Simulation summary

Q: What does DFT-r2SCAN give for cubic ZrTaMnFe [F-43m, cubic]?
A: The unscreened plasma frequency is 2.64 eV, the r.m.s. Fermi speed is 3.36 ×10⁵ m/s and the electrical resistivity times electron MFP is 26.0 ×10⁻¹⁶ Ω m².

Task: estimate the DFT-r2SCAN result for RhPd3B2 [C2/m].
Answer: unscreened plasma frequency 4.29 eV, r.m.s. Fermi speed 5.54 ×10⁵ m/s, electrical resistivity times electron MFP 15.9 ×10⁻¹⁶ Ω m², minimum plasma frequency 3.74 eV, maximum plasma frequency 4.83 eV and figure of merit ρλ along the optimal transport axis 13.7 ×10⁻¹⁶ Ω m²

Task: estimate the DFT-r2SCAN result for TaPd6Sn [P4/mmm].
Answer: unscreened plasma frequency 3.05 eV, r.m.s. Fermi speed 3.59 ×10⁵ m/s, electrical resistivity times electron MFP 21.1 ×10⁻¹⁶ Ω m², minimum plasma frequency 3.04 eV, maximum plasma frequency 3.08 eV and figure of merit ρλ along the optimal transport axis 20.4 ×10⁻¹⁶ Ω m²

Q: What does DFT-r2SCAN give for tetragonal TiNbN2 [P4/mmm, tetragonal]?
A: The unscreened plasma frequency is 9.28 eV, the r.m.s. Fermi speed is 8.79 ×10⁵ m/s, the electrical resistivity times electron MFP is 5.13 ×10⁻¹⁶ Ω m², the minimum plasma frequency is 9.28 eV, the maximum plasma frequency is 9.29 eV and the figure of merit ρλ along the optimal transport axis is 5.08 ×10⁻¹⁶ Ω m².
As measured, Ti0.5Nb0.5N (alloy, Fm-3m) has a plasma energy of 8.57 eV (film, ellipsometry).

Task: estimate the DFT-r2SCAN result for cubic ScNi3 [Pm-3m, cubic].
Answer: unscreened plasma frequency 4.01 eV, r.m.s. Fermi speed 3.18 ×10⁵ m/s, electrical resistivity times electron MFP 12.6 ×10⁻¹⁶ Ω m² and degree of transport spin polarisation -5 %

Q: What does r2SCAN+rVV10 give for tetragonal Ag2Sb3Te3Se2 [I4/mmm, tetragonal]?
A: The unscreened plasma frequency is 4.62 eV, the r.m.s. Fermi speed is 8.51 ×10⁵ m/s, the electrical resistivity times electron MFP is 22.2 ×10⁻¹⁶ Ω m², the minimum plasma frequency is 0.93 eV, the maximum plasma frequency is 5.61 eV and the figure of merit ρλ along the optimal transport axis is 15.2 ×10⁻¹⁶ Ω m².

Q: What does DFT-r2SCAN give for LaZr4S8 [R-3m]?
A: The unscreened plasma frequency is 3.09 eV, the r.m.s. Fermi speed is 5.52 ×10⁵ m/s, the electrical resistivity times electron MFP is 28.6 ×10⁻¹⁶ Ω m², the minimum plasma frequency is 1.14 eV, the maximum plasma frequency is 3.70 eV and the figure of merit ρλ along the optimal transport axis is 20.0 ×10⁻¹⁶ Ω m².

Q: What does DFT-r2SCAN give for hexagonal TaNbInC [P-6m2, hexagonal]?
A: The unscreened plasma frequency is 4.31 eV, the r.m.s. Fermi speed is 5.26 ×10⁵ m/s, the electrical resistivity times electron MFP is 15.1 ×10⁻¹⁶ Ω m², the minimum plasma frequency is 2.99 eV, the maximum plasma frequency is 4.84 eV and the figure of merit ρλ along the optimal transport axis is 12.5 ×10⁻¹⁶ Ω m².

Q: What does DFT-r2SCAN give for hexagonal VSi2?
A: The unscreened plasma frequency is 2.79 eV, the r.m.s. Fermi speed is 2.64 ×10⁵ m/s, the electrical resistivity times electron MFP is 20.1 ×10⁻¹⁶ Ω m², the minimum plasma frequency is 2.32 eV, the maximum plasma frequency is 3.54 eV and the figure of merit ρλ along the optimal transport axis is 17.0 ×10⁻¹⁶ Ω m².
In the lab, VSi2 (P6422) shows a plasma energy of 2.75 eV (from optical constants).

Task: estimate the DFT-r2SCAN result for La2Pd9Al16 [Immm].
Answer: unscreened plasma frequency 4.22 eV, r.m.s. Fermi speed 6.76 ×10⁵ m/s, electrical resistivity times electron MFP 19.5 ×10⁻¹⁶ Ω m², minimum plasma frequency 2.55 eV, maximum plasma frequency 5.91 eV and figure of merit ρλ along the optimal transport axis 10.4 ×10⁻¹⁶ Ω m²

Task: estimate the DFT-r2SCAN result for cubic Y6Mg23Rh [Fm-3m, cubic].
Answer: unscreened plasma frequency 2.27 eV, r.m.s. Fermi speed 2.45 ×10⁵ m/s and electrical resistivity times electron MFP 26.2 ×10⁻¹⁶ Ω m²

Task: estimate the DFT-r2SCAN result for BaNi4As2 [R-3m].
Answer: unscreened plasma frequency 3.73 eV, r.m.s. Fermi speed 4.07 ×10⁵ m/s, electrical resistivity times electron MFP 15.6 ×10⁻¹⁶ Ω m², minimum plasma frequency 1.28 eV, maximum plasma frequency 4.47 eV and figure of merit ρλ along the optimal transport axis 11.1 ×10⁻¹⁶ Ω m²